First-principles data

Within r2SCAN+rVV10, CaYAgS3 [C2/m] is found to have a volume of 21.8 Å^3/atom.
Ce₂ScB₄ [R3̄m] was studied in GGA-PBE, where its volume equals 13.9 Å^3/atom.
MgVMoO₄ [Imma] was studied in r2SCAN+U, where its volume equals 11.4 Å^3/atom.
sodium metaantimonite [C2/c] was studied in r2SCAN+rVV10, where its volume equals 14.9 Å^3/atom.
diyttrium tritelluride [P4₂/nmc] was studied in r2SCAN meta-GGA, where its volume equals 31.7 Å^3/atom.
Sc₂SbS₃I₃ [P2₁/m] was studied in r2SCAN+D4, where its volume equals 31.5 Å^3/atom.
Within r2SCAN+U, Fe₉NbO₁₆ [P3m1] is found to have a volume of 11.0 Å^3/atom.
PMW [Pnnm] was studied in r2SCAN meta-GGA, where its volume equals 12.7 Å^3/atom. Experimentally, Pb2MgWO6 (Pnma) has a volume of 12.88 Å³/atom (diffraction).
BaMgSiSe₄ [Ama2] was studied in r2SCAN+rVV10, where its volume equals 28.8 Å^3/atom.
V₂Cr₂AlC₃ [P6₃/mmc] was studied in r2SCAN meta-GGA, where its volume equals 10.2 Å^3/atom.
Within r2SCAN meta-GGA, Tl₂AgScF₆ [Fm3̄m] is found to have a volume of 17.1 Å^3/atom.
Mg2TaWN5 [Cm] was studied in r2SCAN meta-GGA, where its volume equals 11.2 Å^3/atom.
NaAgPb2F11 [P-1] was studied in r2SCAN meta-GGA, where its volume equals 15.5 Å^3/atom.
Te₄O₁₁F₂ [C2] was studied in r2SCAN meta-GGA, where its volume equals 11.4 Å^3/atom.
Within r2SCAN meta-GGA, ThCoGe [P4/nmm] is found to have a volume of 20.0 Å^3/atom.
BaAl₂Si₄ [I4/mmm] was studied in r2SCAN meta-GGA, where its volume equals 23.3 Å^3/atom.
Within HSE06 hybrid DFT, LuAcO3 [I4/mcm] is found to have a volume of 15.2 Å^3/atom.
Within r2SCAN meta-GGA, PaOF₃ [P4₁22] is found to have a volume of 14.9 Å^3/atom.
diiron trioxide [P1̄] was studied in r2SCAN meta-GGA, where its volume equals 10.8 Å^3/atom. Experimentally, Fe2O3 (R-3c) has a volume of 10.04 Å³/atom (diffraction).
Within r2SCAN meta-GGA, Mn₂FeCo₂ [I4/mmm] is found to have a volume of 12.1 Å^3/atom.
Within r2SCAN meta-GGA, MnHfN₂ [P3m1] is found to have a volume of 12.3 Å^3/atom.
CuSi₂P₃ [Imm2] was studied in r2SCAN meta-GGA, where its volume equals 17.9 Å^3/atom.
Within r2SCAN meta-GGA, Ni₅CuGa₂ [R3̄m] is found to have a volume of 11.2 Å^3/atom.
Li₂ReO₄ [Cmce] was studied in GGA-PBEsol, where its volume equals 10.2 Å^3/atom.